Calculated properties

Crystal	Symmetry	System	Method	Remark	Result	lab value
Cu1 Ga3 K2 Se6	C2/c	-	DFT-PBEsol	-	volume 25.9 Å³ per atom	volume = 26.18 Å³/atom (293 K, diffraction)
Ba1 La2 O5 Zn1	I4/mcm	-	RPBE	-	formation energy -2.62 eV per atom	-
delta-Y2S3	P2_1/m	-	PBE0	-	volume 23.8 Å³ per atom	volume = 23.57 Å³/atom (293 K, diffraction)
CsCl-type CsBr	Pm-3m	-	rev-vdW-DF2	-	volume 39.0 Å³ per atom	-
zincblende HgSe	F-43m	-	optB86b-vdW	-	elastic constant C33 55.0 GPa; elastic constant C44 18.7 GPa; elastic constant C66 18.7 GPa	C44 = 22 GPa (at 300 K, by pulse-echo sound-velocity measurements)
Ge1 Ir1	Pnma	-	B3LYP	-	volume 16.3 Å³ per atom	volume = 15.37 Å³/atom (diffraction)
D023 ZrAl3	I4/mmm	-	OFR2	-	lattice constant a 3.991 Å; lattice constant c 17.195 Å	a = 4.01, c = 17.29 Å (ZrAl3 type (D0_23))
Hg7InS6Cl5	P-1	-	r²SCAN0	-	volume 26.0 Å³ per atom	volume = 25.02 Å³/atom (293 K, diffraction)
ferroelectric Sn2P2S6	-	at the r²SCAN equilibrium geometry	G0W0 from r²SCAN	-	calculated least direct gap 3.36 eV	-
B20 PtAl	P2_13	-	BEEF-vdW	-	formation energy -1.01 eV per atom	formation enthalpy = -47.95 kcal/mol (298 K)
hcp Ho	P6_3/mmc	-	vdW-DF2	4f moments left out	spin moment of Ho 0.00 μB	ordered moment = 9.7 μB (for Ho, approximate, conical structure, neutron diffraction)
MoSi2-type Hf2Cu	I4/mmm	-	DFT-r2SCAN	-	formation energy -0.16 eV per atom	-